[GFN1-xTB (tight binding)] GeSi3 (space group P2/m), -2.4% biaxial strain in the (100) plane, other dimensions held (remark: without LO-TO splitting): highest zone-center phonon frequency = 479 cm-1; vs expt.: Si0.75Ge0.25 (diamond-type random alloy, Fd-3m): highest zone-centre phonon = 502 cm⁻¹ (film, 300 K, Raman scattering)
[r2SCAN] GaCdInO4 (space group R3m) (remark: without LO-TO splitting): highest zone-center phonon frequency = 624 cm-1
[Stillinger-Weber (force field)] HgZnTe2 (space group P-4m2), -3% biaxial strain in the (110) plane (remark: without LO-TO splitting): highest zone-center phonon frequency = 265 cm-1
[PBEsol] NiAs-type SnCu (space group P63/mmc), -3% uniaxial strain along [0001] (remark: without LO-TO splitting): highest zone-center phonon frequency = 274 cm-1
[PBE] IrAl3 (space group Pm-3m) (remark: without LO-TO splitting): highest zone-center phonon frequency = 360 cm-1
[r2SCAN] Ca2TiPbO6 (space group P4/mmm) (remark: without LO-TO splitting): highest zone-center phonon frequency = 826 cm-1
[r2SCAN] ordered Mg0.5Zn0.5O (space group R-3m), uniaxial strain ∥ [0001]: +1% (remark: without LO-TO splitting): highest zone-center phonon frequency = 632 cm-1
[r2SCAN+rVV10] Pt2S2SeTe (space group P3m1) (remark: without LO-TO splitting): highest zone-center phonon frequency = 278 cm-1
[MACE-MPA-0 (machine-learned potential)] Sn2GeSiO8 (space group Pmmm) (remark: without LO-TO splitting): highest zone-center phonon frequency = 855 cm-1
[r2SCAN+rVV10] InSbSTe2 (space group R3m) (remark: without LO-TO splitting): highest zone-center phonon frequency = 204 cm-1
[MACE-MPA-0 (machine-learned potential)] In3Al3N2Sb4 (space group P3m1) (remark: without LO-TO splitting): highest zone-center phonon frequency = 632 cm-1
[PET-OMat-S (machine-learned potential)] TaNbRu5Pt (space group Pmm2) (remark: without LO-TO splitting): highest zone-center phonon frequency = 198 cm-1
[r2SCAN] ScPO4 (space group I-4) (remark: without LO-TO splitting): highest zone-center phonon frequency = 1103 cm-1
[SevenNet-0 (machine-learned potential)] ordered ZnSe0.75Te0.25 (space group Cm) (remark: without LO-TO splitting): highest zone-center phonon frequency = 186 cm-1
[MACE-MPA-0 (machine-learned potential)] MgTaNbO6 (space group P-421m) (remark: without LO-TO splitting): highest zone-center phonon frequency = 855 cm-1
[PET-OMAD-S (machine-learned potential)] ScInAl2N4 (space group I-4) (remark: without LO-TO splitting): highest zone-center phonon frequency = 665 cm-1
[PET-OMat-S (machine-learned potential)] TiWAl6 (space group C2/m) (remark: without LO-TO splitting): highest zone-center phonon frequency = 367 cm-1
[PBEsol] AlB2 (space group P6/mmm) (remark: without LO-TO splitting): highest zone-center phonon frequency = 988 cm-1; vs expt.: highest zone-centre phonon = 980 cm⁻¹ (hexagonal AlB2-type, Raman scattering)
[PBE+D3(BJ)] MgS (space group F-43m), +0.75% uniaxial strain along [111] (remark: without LO-TO splitting): highest zone-center phonon frequency = 342 cm-1; vs expt.: unstrained MgS (Fm-3m): highest zone-centre phonon = 240 cm⁻¹ (infrared spectroscopy)
[PBEsol] Ga3Al (space group P4/mmm) (remark: without LO-TO splitting): highest zone-center phonon frequency = 237 cm-1
[r2SCAN] MoP (space group P-6m2) (remark: without LO-TO splitting): highest zone-center phonon frequency = 408 cm-1; vs expt.: highest zone-centre phonon = 409 cm⁻¹ (single crystal, Raman at room temperature)
[PBEsol] LaTeCl (space group P4/nmm) (remark: without LO-TO splitting): highest zone-center phonon frequency = 236 cm-1
[optB88-vdW] KPbCl3 (space group Pm-3m) (remark: without LO-TO splitting): highest zone-center phonon frequency = 176 cm-1
[MACE-MPA-0 (machine-learned potential)] Zn3BiPAs2 (space group P-6m2) (remark: without LO-TO splitting): highest zone-center phonon frequency = 291 cm-1